1. matlockite-type SrClF: PBE0 volume 20 Å³ per atom [experiment: volume = 19.74 Å³/atom (diffraction)]
2. Nb2SnC MAX phase: BLYP volume 17 Å³ per atom
3. α-Cs3Sb2Cl9 in P321: r²SCAN, corrected for spin-orbit coupling energy of formation -1.6 eV per atom
4. A-type Ce2O3: revPBE+D3 net moment 0.4 μB per atom
5. La4InSbS9 in P41212: HSE06, corrected for spin-orbit coupling calculated least direct gap 3.17 eV [experiment: optical gap = 2.07 eV]
6. Ni31Si12 in P321: MS2 volume 11 Å³ per atom [experiment: volume = 11.01 Å³/atom (diffraction)]
7. Cd2SnO4 in Pbam: HSE06+D3 calculated band gap 2.2 eV
8. SrHI3O9 in P21/c: optB86b-vdW energy of formation -1.0 eV per atom
9. CsCl-type RuAl: MS2 lattice constant a 2.979 Å [experiment: a = 2.992 Å (quoted from Fleischer et al.)]
10. TiOCl in Pmmn: r²SCANh isotropic shear modulus 21.2 GPa, isotropic Young's modulus 51.3 GPa, isotropic Poisson's ratio 0.210, elastic constant C11 95.0 GPa, elastic constant C12 28.2 GPa, elastic constant C13 7.8 GPa
11. CsMnBr3 in P63/mmc: r²SCAN+D4 spin moment of Mn 4.47 μB [experiment: ordered moment = 3.3 μB (for Mn, neutron diffraction)]
12. ZrGeTe4 in Cmc21: rVV10 volume 31 Å³ per atom [experiment: volume = 29.04 Å³/atom (150 K, diffraction)]
13. Ca(OH)2 in P-3m1: MACE-MPA-0 (a learned potential that was trained on PBE), at its own relaxed structure and not DFT's volume 12 Å³ per atom [experiment: volume = 11.04 Å³/atom (diffraction)]
14. wurtzite InN: DFT (r2SCAN) energy of formation -0.1 eV per atom [experiment: formation enthalpy = -4.2 kcal/mol (298 K)]
15. clausthalite (PbSe): PBEsol, at 300 K with vibrations, on the crystal relaxed again in that volume 29 Å³ per atom [experiment: volume = 28.45 Å³/atom (120 K, diffraction)]
16. chalcopyrite MnGeP2: DFT (r2SCAN) lattice constant a 5.582 Å, lattice constant c 10.603 Å